Formula, Symmetry, Theory, Volume [Å³ per atom], measured
KAgAu, #63, r2SCAN+rVV10, 25.2, -
Fe2Co3NiGaSi, #160, DFT (r2SCAN), 11.4, -
CsNaSn2Sb2, #160, r2SCAN+rVV10, 36.0, -
IrTe2, P-3m1, r2SCAN+D4, 24.4, "IrTe2 (C2): volume = 23.77 Å³/atom (100 K, diffraction)"
TaMo3Tc4, #229, DFT (PBEsol), 15.0, -
Ag2Cr3Hf4Si3O24, #1, DFT (r2SCAN), 15.5, -
ZnS2, #205, DFT (r2SCAN), 17.6, -
BeAl2Si3O10, #2, DFT (r2SCAN), 8.7, -
Mg2Al2S5, P-3m1, optB86b-vdW, 20.0, -
Ba2CaBi2, #62, r2SCAN+rVV10, 39.9, -
Cu2TiSe3, #21, r2SCAN+rVV10, 21.5, -
GaVO4, #161, DFT (r2SCAN), 15.0, -